Computed values

rev-vdW-DF2 run on FeB-type hafnium monosilicide finished: E_form = -0.81 eV per atom [measured: formation enthalpy -0.737 eV/atom (298 K, listed as formation energy)]
revPBE run on tetragonal terbium(III) phosphate finished: E_form = -2.85 eV per atom [measured: formation enthalpy -1969 kJ/mol, or -3.401 eV/atom (powder, 298.15 K, oxide-melt solution calorimetry)]
PBE+D3 run on Ag8SnSe6 (Pmn21, No. 31) (remark: it relaxed far from the starting structure) finished: E_form = -0.10 eV per atom [measured: formation enthalpy -320 kJ/mol (from the EMF of concentration cells)]
PET-OMat (a learned potential that was trained on PBE), at its own relaxed structure and not DFT's run on B19 MoPt finished: E_form = -0.34 eV per atom
GGA-PBEsol run on TlCuSe2 (I-42d, No. 122) finished: E_form = -0.20 eV per atom [measured: formation enthalpy -97.22 kJ/mol (298 K, EMF with liquid electrolyte)]
RPBE run on tetraindium tritelluride (In4Te3) (Pnnm, No. 58) finished: E_form = -0.30 eV per atom [measured: formation enthalpy -235.5 kJ/mol, or -0.3487 eV/atom (powder, 298.15 K, bomb calorimetry of the reaction with Te to InTe)]
HSE run on pentasilver orthoperiodate (Ag5IO6) (R-3c, No. 167) finished: E_form = -0.15 eV per atom
GGA-PBE run on strontianite (strontium carbonate) (Pnma, No. 62) finished: E_form = -2.29 eV per atom [measured: formation enthalpy -291.9 kcal/mol (strontianite, 298 K)]
GGA-PBE run on caesium tin iodide (CsSnI3) (Pnma, No. 62) (remark: it relaxed far from the starting structure) finished: E_form = -0.96 eV per atom
HSEsol run on A15 triniobium germanide finished: E_form = -0.41 eV per atom
revPBE+D3 run on β-germanium disulphide (P21/c, No. 14) finished: E_form = -0.34 eV per atom [measured: formation enthalpy -125 kJ/mol, or -0.431 eV per atom (at 298 K, by fluorine bomb calorimetry)]
optB86b-vdW run on Ba3Er2P4S16 (Pbcn, No. 60) finished: E_form = -1.25 eV per atom
rVV10 run on orthorhombic europium manganite finished: E_form = -2.65 eV per atom
GGA-PBE run on BaCuB2O5 (C2) finished: E_form = -2.20 eV per atom
optB88-vdW run on β-cadmium tellurite finished: E_form = -1.26 eV per atom [measured: CdTeO3 (amorphous): formation enthalpy -618 kJ/mol]
GGA-PBE run on A15 Mo3Ga finished: E_form = -0.16 eV per atom [measured: formation enthalpy -66.4 kJ/mol (powder, high-temperature direct synthesis calorimetry)]
PBE+D3 run on CuHg(SeO3)2 (P21/c, No. 14) finished: E_form = -0.66 eV per atom
BLYP run on B2 TmAu finished: E_form = -0.98 eV per atom
GGA-PBEsol run on InGaO3 II finished: E_form = -1.79 eV per atom
GGA-PBEsol run on caesium iodate (CsIO3) (R3m, No. 160) finished: E_form = -1.03 eV per atom [measured: CsIO3 (phase not stated): formation enthalpy -525.9 kJ/mol, or -1.09 eV/atom (298 K)]
B3LYP run on pyrite-type RhSe2 (Pa-3) finished: E_form = -0.40 eV per atom
r2SCAN+rVV10 run on Heusler Ni2HfAl finished: E_form = -0.63 eV per atom [measured: formation enthalpy -232.8 kJ/mol (high-temperature direct synthesis calorimetry)]
HSE run on α-BaZn2As2 (Pnma, No. 62) finished: E_form = -0.81 eV per atom
revPBE+D3 run on beryllium orthosilicate (Be2SiO4) (R-3, No. 148) finished: E_form = -2.67 eV per atom [measured: formation enthalpy -2117 kJ/mol (298 K, NIST-JANAF thermochemical tables)]